First-principles data

compound & space group & case & functional & remark & result & experimental value \\
\hline
rhombohedral YLuSc$_{2}$O$_{6}$ & #146 & neutral O vacancy defect (Vac$_{\mathrm{O}}$) (site 2 of 2), 40-atom simulation cell & HSE06 hybrid DFT & - & theoretical largest energy gap near the Fermi level 3.622 eV; theoretical HOMO-LUMO energy gap ΔE$_{HL}$ 2.272 eV & - \\
orthorhombic Mg$_{3}$S$_{2}$Se & #71 & As-on-S substitution (As$_{\mathrm{S}}$), sublattice concentration 1/18 & r2SCAN meta-GGA & - & theoretical largest energy gap near the Fermi level 2.031 eV; theoretical HOMO-LUMO energy gap ΔE$_{HL}$ 0.000 eV & - \\
InGa3As4 & Pm & neutral In interstitial, 32-atom cell & HSE06 hybrid DFT & doubtful: a label or description may not fit the structure that was computed & theoretical largest energy gap near the Fermi level 0.769 eV; theoretical HOMO-LUMO energy gap ΔE$_{HL}$ 0.000 eV & In0.25Ga0.75As (alloy, F-43m): band gap = 1.18 eV (film, strained on GaAs, optical measurement) \\
tetragonal RbPb$_{2}$Br$_{5}$ & #140 & neutral Pb vacancy defect (Vac$_{\mathrm{Pb}}$), 32-atom simulation cell & HSE06 hybrid DFT & - & theoretical largest energy gap near the Fermi level 2.309 eV; theoretical HOMO-LUMO energy gap ΔE$_{HL}$ 2.309 eV & undoped RbPb2Br5 (tetragonal (NH4)Pb2Br5 type, I4/mcm): optical gap = 3.36 eV (powder, 300 K, diffuse reflectance UV-Vis) \\
orthorhombic Sc$_{2}$InN$_{3}$ & #47 & neutral N vacancy defect (Vac$_{\mathrm{N}}$) (site 1 of 4), 24-atom simulation cell & DFT (PBEsol) & - & theoretical largest energy gap near the Fermi level 0.315 eV; theoretical HOMO-LUMO energy gap ΔE$_{HL}$ 0.000 eV & - \\
sodalite-type Ca$_{4}$Al$_{6}$O$_{13}$ & - & Sn-on-Al substitution (Sn$_{\mathrm{Al}}$), sublattice concentration 1/12 & DD-r2SCANH & - & theoretical largest energy gap near the Fermi level 4.374 eV; theoretical HOMO-LUMO energy gap ΔE$_{HL}$ 2.308 eV; net spin magnetization integrated over the cell 1 Bohr magnetons; largest local spin magnetic moment μ$_{spin}$ 0.190 Bohr magnetons & - \\
trigonal Sn$_{4}$S$_{3}$Se$_{5}$ & #156 & As-on-Se substitution (As$_{\mathrm{Se}}$) (site 2 of 5), sublattice concentration 1/15 & HSE06+D3(BJ) & doubtful: a missing or small moment may come from starting with too little spin, or none & theoretical largest energy gap near the Fermi level 0.833 eV; net spin magnetization integrated over the cell 0.000 Bohr magnetons; largest local spin magnetic moment μ$_{spin}$ 0.000 Bohr magnetons & - \\
Sb6SeTe8 & P3m1 & I substituting for Te (site 7 of 8), 1 in 32 & HSE06+D3(BJ) & - & theoretical largest energy gap near the Fermi level 0.434 eV; theoretical HOMO-LUMO energy gap ΔE$_{HL}$ 0.000 eV & - \\
Bi$_{4}$Sb$_{2}$SeTe$_{8}$ & - & neutral Bi vacancy defect (Vac$_{\mathrm{Bi}}$) (next to 2 Se and 4 Te) in a sheet, 30-atom simulation cell & PBEsol+D3(BJ) & doubtful: the cell, or its vacuum, may be too small for this result & theoretical largest energy gap near the Fermi level 0.753 eV & - \\
triclinic Pb$_{4}$CdSTe$_{4}$ & #2 & neutral interstitial Cd (Cd$_{\mathrm{i}}$), 30-atom simulation cell & HSE06 hybrid DFT & - & theoretical largest energy gap near the Fermi level 0.783 eV; theoretical HOMO-LUMO energy gap ΔE$_{HL}$ 0.000 eV & - \\
B-Nb$_{2}$O$_{5}$ & #15 & Ga-on-Nb substitution (Ga$_{\mathrm{Nb}}$), sublattice concentration 1/8 & r2SCAN meta-GGA & doubtful & theoretical largest energy gap near the Fermi level 1.532 eV & undoped Nb2O5 (phase not stated): band gap = 3.41 eV \\
rhombohedral In$_{3}$AlP$_{3}$As & #160 & - & MS0 & - & theoretical largest energy gap near the Fermi level 1.039 eV; theoretical HOMO-LUMO energy gap ΔE$_{HL}$ 1.039 eV & - \\
tetragonal zircon BiVO4 & I41/amd & - & mTASK & - & theoretical largest energy gap near the Fermi level 3.343 eV; theoretical HOMO-LUMO energy gap ΔE$_{HL}$ 3.343 eV & - \\
rhombohedral Al$_{2}$PSb & #160 & neutral Al antisite on the Sb site (Al$_{\mathrm{Sb}}$) (site 1 of 2), 72-atom simulation cell & ωB97X & doubtful & theoretical largest energy gap near the Fermi level 4.481 eV; theoretical HOMO-LUMO energy gap ΔE$_{HL}$ 4.481 eV; net spin magnetization integrated over the cell 2 Bohr magnetons & - \\
RbSn2Cl5 & Fmmm & Sb substituting for Sn, 1 in 8 & r2SCANh & doubtful & theoretical largest energy gap near the Fermi level 1.829 eV & - \\
CaI$_{2}$ & - & two-dimensional crystal & HISS & - & theoretical largest energy gap near the Fermi level 5.545 eV; theoretical HOMO-LUMO energy gap ΔE$_{HL}$ 5.545 eV & - \\
triclinic Rb$_{3}$RhF$_{6}$ & #2 & - & HSE06 hybrid DFT & - & theoretical largest energy gap near the Fermi level 4.741 eV; theoretical HOMO-LUMO energy gap ΔE$_{HL}$ 4.741 eV & - \\
CaMnF6 & R-3 & Sn substituting for Ca, 1 in 4 & DFT (PBEsol) & - & theoretical largest energy gap near the Fermi level 1.070 eV; theoretical HOMO-LUMO energy gap ΔE$_{HL}$ 0.000 eV & - \\
cubic Cs$_{2}$FeNiC$_{6}$N$_{6}$ & #225 & neutral N vacancy defect (Vac$_{\mathrm{N}}$), 32-atom simulation cell & HSE06 hybrid DFT & doubtful & theoretical largest energy gap near the Fermi level 1.317 eV & - \\
tetragonal CdZn$_{4}$O$_{5}$ & #119 & Cu-on-Cd substitution (Cu$_{\mathrm{Cd}}$), sublattice concentration 1/5 & DFT (PBEsol) & - & theoretical largest energy gap near the Fermi level 0.225 eV; theoretical HOMO-LUMO energy gap ΔE$_{HL}$ 0.000 eV & - \\
tetragonal Hg$_{2}$SnGeAs$_{4}$ & #82 & neutral Ge vacancy defect (Vac$_{\mathrm{Ge}}$), 32-atom simulation cell & revM11 & doubtful & theoretical largest energy gap near the Fermi level 0.608 eV; theoretical HOMO-LUMO energy gap ΔE$_{HL}$ 0.608 eV & - \\
monoclinic B$_{5}$N$_{2}$PAs$_{2}$ & #8 & - & HSE06 hybrid DFT & - & theoretical largest energy gap near the Fermi level 1.397 eV; theoretical HOMO-LUMO energy gap ΔE$_{HL}$ 1.397 eV & - \\
Ga5Al3PAs7 & P1 & - & HISS & - & theoretical largest energy gap near the Fermi level 2.314 eV; theoretical HOMO-LUMO energy gap ΔE$_{HL}$ 2.314 eV & - \\
orthorhombic BeSiN$_{2}$ & - & Bi-on-Si substitution (Bi$_{\mathrm{Si}}$), sublattice concentration 1/16 & DFT-LDA & - & theoretical largest energy gap near the Fermi level 2.306 eV; theoretical HOMO-LUMO energy gap ΔE$_{HL}$ 0.234 eV & - \\
Li7AuN2 & Cmmm & - & r2SCAN meta-GGA & - & theoretical largest energy gap near the Fermi level 0.262 eV; theoretical HOMO-LUMO energy gap ΔE$_{HL}$ 0.262 eV & - \\
eulytite (Bi$_{4}$Si$_{3}$O$_{12}$) & - & Hf-on-Bi substitution (Hf$_{\mathrm{Bi}}$), sublattice concentration 1/8 & DD-PBE0 & - & theoretical largest energy gap near the Fermi level 3.803 eV; theoretical HOMO-LUMO energy gap ΔE$_{HL}$ 0.000 eV; net spin magnetization integrated over the cell 1 Bohr magnetons; largest local spin magnetic moment μ$_{spin}$ 0.060 Bohr magnetons & undoped Bi4Si3O12 (I-43d): optical gap = 4.35 eV (single crystal, transmission cut-off wavelength) \\
orthorhombic LaHfNO$_{2}$ & #24 & P-on-N substitution (P$_{\mathrm{N}}$), sublattice concentration 1/6 & r2SCAN meta-GGA & - & theoretical largest energy gap near the Fermi level 2.176 eV; theoretical HOMO-LUMO energy gap ΔE$_{HL}$ 2.176 eV & undoped LaHfNO2 (Pnma): band gap = 3.35 eV \\
monoclinic HgCN$_{2}$ & #14 & Au-on-Hg substitution (Au$_{\mathrm{Hg}}$), sublattice concentration 1/8 & r2SCAN0 & doubtful: a hybrid seldom loses a moment, so this one has probably kept a false state from its start & theoretical largest energy gap near the Fermi level 3.268 eV; theoretical HOMO-LUMO energy gap ΔE$_{HL}$ 0.000 eV; net spin magnetization integrated over the cell 0.000 Bohr magnetons; largest local spin magnetic moment μ$_{spin}$ 0.002 Bohr magnetons & - \\
orthorhombic RaAg$_{2}$SnSe$_{4}$ & #23 & neutral Ra vacancy defect (Vac$_{\mathrm{Ra}}$), 32-atom simulation cell & DFT (PBEsol) & - & theoretical largest energy gap near the Fermi level 0.226 eV; theoretical HOMO-LUMO energy gap ΔE$_{HL}$ 0.000 eV & - \\
orthorhombic CdIn$_{2}$Se$_{4}$ & #42 & Sn-on-In substitution (Sn$_{\mathrm{In}}$) (site 2 of 2), sublattice concentration 1/8 & HSE06 hybrid DFT & - & theoretical largest energy gap near the Fermi level 1.215 eV; theoretical HOMO-LUMO energy gap ΔE$_{HL}$ 0.000 eV & undoped CdIn2Se4 (P-42m): band gap = 1.55 eV (photocurrent spectral response in a photoelectrochemical cell) \\
triclinic BaB$_{2}$SiSe$_{6}$ & #1 & neutral Se vacancy defect (Vac$_{\mathrm{Se}}$) (site 1 of 6), 30-atom simulation cell & MS1 & - & theoretical largest energy gap near the Fermi level 1.829 eV; theoretical HOMO-LUMO energy gap ΔE$_{HL}$ 1.829 eV & - \\
monoclinic Zn$_{3}$Ta$_{2}$O$_{8}$ & #15 & Br-on-O substitution (Br$_{\mathrm{O}}$) (site 3 of 4), sublattice concentration 1/16 & r2SCAN+rVV10 & - & theoretical largest energy gap near the Fermi level 3.860 eV; theoretical HOMO-LUMO energy gap ΔE$_{HL}$ 0.000 eV & undoped Zn3Ta2O8 (C2/c): band gap = 4.5 eV (powder, UV-Vis diffuse reflectance) \\